Calculated properties

Task: estimate the HSE06 result for Cd₂SnGeN₄ (Pmn2₁).
Answer: mean atomic volume 14.2 Å3/atom

Q: What does r2SCAN give for the La-Ta-Ir compound LaTa₂Ir₂ (I4/mmm)?
A: The mean atomic volume is 21.2 Å3/atom.

Q: What does HSEsol give for Ho₈Cr₇O₂₈(NO₄) (I222)?
A: The mean atomic volume is 12.3 Å3/atom.

Task: estimate the r2SCAN+rVV10 result for Ag₂ZnGeTe₂Se₂ (C2).
Answer: mean atomic volume 27.1 Å3/atom

Q: What does r2SCAN give for the Mn-Co-Sn compound Mn₃Co₄Sn (I4/mmm)?
A: The mean atomic volume is 12.3 Å3/atom.

Q: What does r2SCAN give for the titanium tungsten boride TiWB₂ (Amm2)?
A: The mean atomic volume is 10.2 Å3/atom.

Q: What does r2SCAN give for the La-Pt-In compound La₂Pt₄In₃ (Cmce)?
A: The mean atomic volume is 21.6 Å3/atom.

Task: estimate the r2SCAN+rVV10 result for sulvanite-type Cu₃NbTe₄.
Answer: mean atomic volume 25.8 Å3/atom

Task: estimate the r2SCAN+rVV10 result for the iron germanide Fe₆Ge₅ (C2/m).
Answer: mean atomic volume 13.0 Å3/atom

Task: estimate the r2SCAN+rVV10 result for α-cadmium sulfate (Pmn2₁).
Answer: mean atomic volume 12.0 Å3/atom
When it is measured, the volume is 12.12 Å³/atom (diffraction).

Q: What does r2SCAN give for MgVO3 (Cmcm)?
A: The mean atomic volume is 13.9 Å3/atom.
When MgVO3 (Cmmm) is measured, the volume is 13.88 Å³/atom (diffraction).

Q: What does r2SCAN+rVV10 give for CsSnIO6 (P312)?
A: The mean atomic volume is 18.1 Å3/atom.

Q: What does r2SCAN give for the K-Pd-Hg compound K₃PdHg₂ (Pnma)?
A: The mean atomic volume is 36.0 Å3/atom.

Task: estimate the r2SCAN result for the La-Pd-Al compound La₂Pd₄Al₃ (C2/m).
Answer: mean atomic volume 22.2 Å3/atom

Task: estimate the r2SCAN+rVV10 result for Ti₆ON₂ (P4₂/mnm).
Answer: mean atomic volume 12.2 Å3/atom

Task: estimate the r2SCAN+rVV10 result for the lithium copper germanide Li₅Cu₂Ge₂ (P-3m1).
Answer: mean atomic volume 13.6 Å3/atom

Task: estimate the B3LYP result for the barium magnesium tungsten oxide Ba₇MgW₈O₃₂ (P1).
Answer: mean atomic volume 17.1 Å3/atom

Task: estimate the r2SCAN result for FeB-type thorium monosilicide.
Answer: mean atomic volume 24.4 Å3/atom
Experimentally, it has a volume of 24.08 Å³/atom (diffraction).

Task: estimate the r2SCAN+rVV10 result for the Li-Pd-Al compound Li₂Pd₂Al (R-3m).
Answer: mean atomic volume 13.7 Å3/atom

Task: estimate the r2SCANh result for LuBiO4 (P4/nbm).
Answer: mean atomic volume 12.5 Å3/atom

Q: What does r2SCAN+U+rVV10 give for Cu3Mg(OH)6Cl2 (P-3m1)?
A: The mean atomic volume is 10.6 Å3/atom.
Experiment gives it a volume of 10.88 Å³/atom (293 K, diffraction).

Q: What does r2SCAN+rVV10 give for CrTeSe (P3m1)?
A: The mean atomic volume is 23.3 Å3/atom.

Task: estimate the PBEsol result for ZrWSi (Pnma).
Answer: mean atomic volume 16.5 Å3/atom

Q: What does r2SCAN+rVV10 give for Y3InO6 (R-3)?
A: The mean atomic volume is 14.4 Å3/atom.

Task: estimate the r2SCAN result for the Sr-Co-Al compound SrCo₂Al₉ (P6/mmm).
Answer: mean atomic volume 17.3 Å3/atom

Task: estimate the r2SCAN+rVV10 result for the cesium neodymium mercury telluride CsNdHgTe₃ (Cmcm).
Answer: mean atomic volume 38.1 Å3/atom

Task: estimate the r2SCAN result for delta-Ni₂Al₃.
Answer: mean atomic volume 13.5 Å3/atom

Q: What does r2SCAN give for the yttrium aluminum selenide Y₄AlSe₂ (Cmcm)?
A: The mean atomic volume is 26.4 Å3/atom.

Task: estimate the r2SCAN result for the cesium terbium selenide CsTbSe₄ (P4/nbm).
Answer: mean atomic volume 29.9 Å3/atom

Task: estimate the rev-vdW-DF2 result for the bismuth aluminum telluride Bi₂Al₂Te₅ (P-3m1).
Answer: mean atomic volume 29.8 Å3/atom

Task: estimate the r2SCANh result for TiBe₈Sn₇As₁₂P₄ (P1).
Answer: mean atomic volume 21.3 Å3/atom

Q: What does optB86b-vdW give for Si2Se (Cmcm)?
A: The mean atomic volume is 22.9 Å3/atom.